{"compound": "Al3CuW4", "space_group": "P3m1", "method": "r2SCAN", "mass per unit volume [g/cm³]": 12.00, "mean nearest-neighbour (NN) spacing [Å]": 2.703, "unit cell dimension a [Å]": 2.793, "lattice constant c [Å]": 18.03, "average nearest-neighbor distance at the 12-coordinate W site [Å]": 2.812}
{"compound": "AuSrAs", "space_group": "P63/mmc", "method": "PBEsol", "mass per unit volume [g/cm³]": 8.266, "mean nearest-neighbour (NN) spacing [Å]": 2.822, "unit cell dimension a [Å]": 4.455, "lattice constant c [Å]": 8.403, "average nearest-neighbor distance at the 12-coordinate Sr site [Å]": 3.321}
{"compound": "Al8Pt3Pd", "space_group": "Pm-3m", "method": "r2SCAN", "mass per unit volume [g/cm³]": 7.342, "mean nearest-neighbour (NN) spacing [Å]": 2.553, "unit cell dimension a [Å]": 5.899, "average distance from Pd to its 8 nearest neighbors [Å]": 2.560, "average distance from Pt to its 8 nearest neighbors [Å]": 2.552}
{"compound": "PdS6F2", "space_group": "C2/m", "method": "r2SCAN+rVV10", "mass per unit volume [g/cm³]": 3.203, "mean nearest-neighbour (NN) spacing [Å]": 2.022, "unit cell dimension a [Å]": 7.999, "b-axis length [Å]": 11.28, "lattice constant c [Å]": 4.086, "angle between the a and c axes of the conventional cell [degrees]": 108.8}
{"compound": "CoNi6Sb", "space_group": "P-6m2", "method": "r2SCAN", "mass per unit volume [g/cm³]": 9.533, "mean nearest-neighbour (NN) spacing [Å]": 2.485, "unit cell dimension a [Å]": 5.080, "lattice constant c [Å]": 4.153, "average nearest-neighbor distance at the 12-coordinate Co site [Å]": 2.537}
{"compound": "Ga2SiO5", "space_group": "Pnnm", "method": "r2SCAN", "mass per unit volume [g/cm³]": 4.416, "mean nearest-neighbour (NN) spacing [Å]": 1.727, "unit cell dimension a [Å]": 7.982, "b-axis length [Å]": 8.121, "lattice constant c [Å]": 5.743, "average distance from Ga to its 5 nearest neighbors [Å]": 1.941}
{"compound": "CaAuP", "space_group": "P63/mmc", "method": "r2SCAN", "mass per unit volume [g/cm³]": 7.131, "mean nearest-neighbour (NN) spacing [Å]": 2.695, "unit cell dimension a [Å]": 4.264, "lattice constant c [Å]": 7.928, "average nearest-neighbor distance at the 3-coordinate Au site [Å]": 2.462, "observed": "a = 4.245, c = 7.87 Å (diffraction)"}
{"compound": "Y3AlN4", "space_group": "R3m", "method": "r2SCAN", "mass per unit volume [g/cm³]": 4.450, "mean nearest-neighbour (NN) spacing [Å]": 2.125, "unit cell dimension a [Å]": 3.572, "lattice constant c [Å]": 35.43, "average nearest-neighbor distance at the 4-coordinate Y site [Å]": 2.242}
{"compound": "Fe2Pt2Al", "space_group": "C2/m", "method": "PBEsol", "mass per unit volume [g/cm³]": 13.15, "mean nearest-neighbour (NN) spacing [Å]": 2.560, "unit cell dimension a [Å]": 8.246, "b-axis length [Å]": 3.731, "lattice constant c [Å]": 5.773, "angle between the a and c axes of the conventional cell [degrees]": 131.2}
{"compound": "Pb5S4Se", "space_group": "C2/m", "method": "r2SCAN", "mass per unit volume [g/cm³]": 7.589, "mean nearest-neighbour (NN) spacing [Å]": 2.986, "unit cell dimension a [Å]": 14.10, "b-axis length [Å]": 4.253, "lattice constant c [Å]": 10.42, "angle between the a and c axes of the conventional cell [degrees]": 119.5}
{"compound": "Sn4SrSe3S2", "space_group": "Immm", "method": "r2SCAN", "mass per unit volume [g/cm³]": 5.303, "mean nearest-neighbour (NN) spacing [Å]": 2.962, "unit cell dimension a [Å]": 4.235, "b-axis length [Å]": 6.013, "lattice constant c [Å]": 21.24, "average distance from Se to its 6 nearest neighbors [Å]": 3.013}
{"compound": "CdAuAgGeTe4", "space_group": "I-4", "method": "r2SCAN", "mass per unit volume [g/cm³]": 6.494, "mean nearest-neighbour (NN) spacing [Å]": 2.694, "unit cell dimension a [Å]": 6.402, "lattice constant c [Å]": 12.48, "average distance from Ag to its 4 nearest neighbors [Å]": 2.808, "average distance from Au to its 4 nearest neighbors [Å]": 2.725}
{"compound": "Zr2ScN3", "space_group": "P-3m1", "method": "PBEsol", "mass per unit volume [g/cm³]": 6.444, "mean nearest-neighbour (NN) spacing [Å]": 2.259, "unit cell dimension a [Å]": 3.200, "lattice constant c [Å]": 7.829, "average nearest-neighbor distance at the 6-coordinate Sc site [Å]": 2.253}
{"compound": "Ga3AsN2", "space_group": "Cmc21", "method": "r2SCAN", "mass per unit volume [g/cm³]": 6.010, "mean nearest-neighbour (NN) spacing [Å]": 2.050, "unit cell dimension a [Å]": 10.37, "b-axis length [Å]": 5.937, "lattice constant c [Å]": 5.601, "average distance from N to its 4 nearest neighbors [Å]": 1.987}
{"compound": "ZnLa2N2", "space_group": "I4/mmm", "method": "r2SCAN", "mass per unit volume [g/cm³]": 6.819, "mean nearest-neighbour (NN) spacing [Å]": 2.174, "average distance from Zn to its 2 nearest neighbors [Å]": 2.000}
{"compound": "Ba2GaSn", "space_group": "Amm2", "method": "r2SCAN", "mass per unit volume [g/cm³]": 5.050, "mean nearest-neighbour (NN) spacing [Å]": 3.213, "unit cell dimension a [Å]": 4.616, "b-axis length [Å]": 5.133, "lattice constant c [Å]": 12.85, "average nearest-neighbor distance at the 7-coordinate Ba site [Å]": 3.640}
{"compound": "Zn3CaBa2O3S3", "space_group": "R3", "method": "HSE06", "mass per unit volume [g/cm³]": 4.526, "mean nearest-neighbour (NN) spacing [Å]": 2.160, "unit cell dimension a [Å]": 6.816, "lattice constant c [Å]": 17.92, "average distance from Ba to its 3 nearest neighbors [Å]": 2.526, "average distance from Ca to its 3 nearest neighbors [Å]": 2.236}
{"compound": "BaKSF", "space_group": "P4/nmm", "method": "r2SCAN", "mass per unit volume [g/cm³]": 3.691, "mean nearest-neighbour (NN) spacing [Å]": 2.863, "unit cell dimension a [Å]": 4.467, "lattice constant c [Å]": 10.26, "average nearest-neighbor distance at the 8-coordinate K site [Å]": 3.116}
{"compound": "PbSn3CaS5", "space_group": "Imm2", "method": "HSE06", "mass per unit volume [g/cm³]": 5.101, "mean nearest-neighbour (NN) spacing [Å]": 2.855, "unit cell dimension a [Å]": 4.116, "b-axis length [Å]": 5.833, "lattice constant c [Å]": 20.71, "average distance from Pb to its 6 nearest neighbors [Å]": 2.965}
{"compound": "Ni4CaSr3C4", "space_group": "I-42m", "method": "r2SCAN", "mass per unit volume [g/cm³]": 4.685, "mean nearest-neighbour (NN) spacing [Å]": 2.098, "unit cell dimension a [Å]": 5.114, "lattice constant c [Å]": 15.88, "average distance from Ca to its 4 nearest neighbors [Å]": 2.613, "average distance from Sr to its 4 nearest neighbors [Å]": 2.709}
{"compound": "LaSF", "space_group": "R-3m", "method": "r2SCAN", "mass per unit volume [g/cm³]": 4.520, "mean nearest-neighbour (NN) spacing [Å]": 2.685, "unit cell dimension a [Å]": 4.279, "lattice constant c [Å]": 26.41, "minimum nearest-neighbour distance for La [Å]": 2.485, "observed": "LaSF (tetragonal PbFCl type, P4/nmm): density 5.54 g/cm³ (X-ray density)"}
{"compound": "ScAsO4", "space_group": "P2/c", "method": "r2SCAN", "mass per unit volume [g/cm³]": 4.939, "mean nearest-neighbour (NN) spacing [Å]": 1.843, "unit cell dimension a [Å]": 4.674, "b-axis length [Å]": 5.387, "lattice constant c [Å]": 4.928, "angle between the a and c axes of the conventional cell [degrees]": 94.83}
{"compound": "WNb3Ta2", "space_group": "R-3m", "method": "r2SCAN", "mass per unit volume [g/cm³]": 12.52, "mean nearest-neighbour (NN) spacing [Å]": 2.832, "unit cell dimension a [Å]": 5.374, "lattice constant c [Å]": 13.12, "average nearest-neighbor distance at the 6-coordinate W site [Å]": 2.681}
{"compound": "ZnSbAs2", "space_group": "Cm", "method": "PBEsol", "mass per unit volume [g/cm³]": 6.450, "mean nearest-neighbour (NN) spacing [Å]": 2.543, "unit cell dimension a [Å]": 7.286, "b-axis length [Å]": 3.779, "lattice constant c [Å]": 7.197, "angle between the a and c axes of the conventional cell [degrees]": 118.9}
{"compound": "Hf2SeS", "space_group": "Imma", "method": "PBEsol", "mass per unit volume [g/cm³]": 10.77, "mean nearest-neighbour (NN) spacing [Å]": 2.614, "unit cell dimension a [Å]": 4.912, "b-axis length [Å]": 4.916, "lattice constant c [Å]": 11.95, "average nearest-neighbor distance at the 10-coordinate Hf site [Å]": 2.929}
{"compound": "NbO2", "space_group": "Pa-3", "method": "r2SCAN", "mass per unit volume [g/cm³]": 6.428, "mean nearest-neighbour (NN) spacing [Å]": 2.065, "unit cell dimension a [Å]": 5.053, "average nearest-neighbor distance at the 6-coordinate Nb site [Å]": 2.065, "observed": "NbO2 (I41/a): density 5.9 g/cm³ (single crystal, 293 K)"}
{"compound": "BaAu5Zn", "space_group": "I-4m2", "method": "PBEsol", "mass per unit volume [g/cm³]": 14.22, "mean nearest-neighbour (NN) spacing [Å]": 2.812, "unit cell dimension a [Å]": 7.199, "lattice constant c [Å]": 5.353, "average nearest-neighbor distance at the 12-coordinate Ba site [Å]": 3.257}
{"compound": "body-centered cubic Mo", "system": "-0.8% biaxial strain in the (110) plane", "method": "r2SCAN", "mass per unit volume [g/cm³]": 10.29, "mean nearest-neighbour (NN) spacing [Å]": 2.707, "smallest first-neighbour distance of molybdenum [Å]": 2.707, "maximum distance from Mo to its first-shell neighbors [Å]": 2.734, "strain perpendicular to the (110) plane [%]": 0.685, "observed": "unstrained Mo (Im-3m): density 10.22 g/cm³ (>99% pure)"}
{"compound": "AlCu2Pd", "space_group": "F-43m", "method": "r2SCAN", "mass per unit volume [g/cm³]": 8.352, "mean nearest-neighbour (NN) spacing [Å]": 2.562, "unit cell dimension a [Å]": 5.917, "average nearest-neighbor distance at the 8-coordinate Pd site [Å]": 2.562}
{"compound": "Cu2SrGeS2Se2", "space_group": "C2", "method": "r2SCAN", "mass per unit volume [g/cm³]": 4.674, "mean nearest-neighbour (NN) spacing [Å]": 2.372, "unit cell dimension a [Å]": 10.53, "b-axis length [Å]": 6.299, "lattice constant c [Å]": 7.381, "angle between the a and c axes of the conventional cell [degrees]": 132.3}
{"compound": "AgBa2", "space_group": "P-3m1", "method": "r2SCAN", "mass per unit volume [g/cm³]": 4.019, "mean nearest-neighbour (NN) spacing [Å]": 3.345, "unit cell dimension a [Å]": 4.830, "lattice constant c [Å]": 7.824, "average nearest-neighbor distance at the 6-coordinate Ag site [Å]": 3.345}
{"compound": "Ga3InBa", "space_group": "I-4m2", "method": "r2SCAN", "mass per unit volume [g/cm³]": 6.330, "mean nearest-neighbour (NN) spacing [Å]": 2.843, "unit cell dimension a [Å]": 4.679, "lattice constant c [Å]": 11.06, "average nearest-neighbor distance at the 4-coordinate In site [Å]": 2.769}